tetragonal CuSr₂O₂ClI [I4mm] by SevenNet-l3i5 (machine-learned potential) → atomic volume 22.6 A^3/atom
monoclinic Ga₅In₂AlAs₇Sb [Pm] by PBEsol → atomic volume 25.0 A^3/atom
tetragonal Al₄ZnNi [I4₁/amd] by SevenNet-l3i5 (machine-learned potential) → atomic volume 16.3 A^3/atom
LiAgSc2Se4 [I-4] by HSE06 → atomic volume 27.2 A^3/atom
cubic Ga₂Ta₃N [P4₁32] by r2SCAN → atomic volume 14.2 A^3/atom
Sc2Co2Zn [Immm] by r2SCAN → atomic volume 15.4 A^3/atom
orthorhombic Nb₂TiSi₆ [C222] by r2SCAN+SOC → atomic volume 14.4 A^3/atom
trigonal SrLi₂Se₂ [P3̄m1] by MACE-MPA-0 (machine-learned potential) → atomic volume 23.7 A^3/atom
monoclinic Bi₃Ba₂Li₈Sb [Pm] by PBEsol → atomic volume 24.9 A^3/atom
orthorhombic ZnCs₂Cl₃F₂ [Amm2] by r2SCAN → atomic volume 27.3 A^3/atom
hexagonal Nb₃CN₂ [P6̄2m] by PET-OMAD-S (machine-learned potential) → atomic volume 10.9 A^3/atom
cubic AgNiMg₂ [Fm3̄m] by LDA → atomic volume 15.2 A^3/atom
monoclinic Cu₂BaGe [C2/m] by HISS → atomic volume 22.4 A^3/atom
monoclinic Ac₂Li₆AsP₃ [Cm] by r2SCAN → atomic volume 19.5 A^3/atom
monoclinic CuPt₅ [Pm] by r2SCAN → atomic volume 14.9 A^3/atom
trigonal Zn₂Cd₂S₃Te [P3m1] by Stillinger-Weber (force field) → atomic volume 24.4 A^3/atom
Pt2AuZn7 [P3m1] by PBEsol → atomic volume 16.0 A^3/atom
orthorhombic ScOBr (scandium oxybromide) [Pmmn] by r2SCAN+D3(BJ)-ATM → atomic volume 20.3 A^3/atom [measured: volume 20.36 Å³/atom (293 K, diffraction)]
Au3In3S3TeSe2 [Cm] by PET-OMat-S (machine-learned potential) → atomic volume 29.0 A^3/atom
Mg2YGa4 [C2/c] by PBEsol → atomic volume 19.4 A^3/atom
CoAgCu [C2/m] by r2SCAN → atomic volume 13.3 A^3/atom
tetragonal PtMo [P4/mmm] by r2SCAN+SOC → atomic volume 15.1 A^3/atom
monoclinic Sn₃Au₃Ca [P2₁/m] by r2SCAN → atomic volume 23.7 A^3/atom
orthorhombic Zn₂HgS₃ [Imm2] by PBEsol → atomic volume 21.1 A^3/atom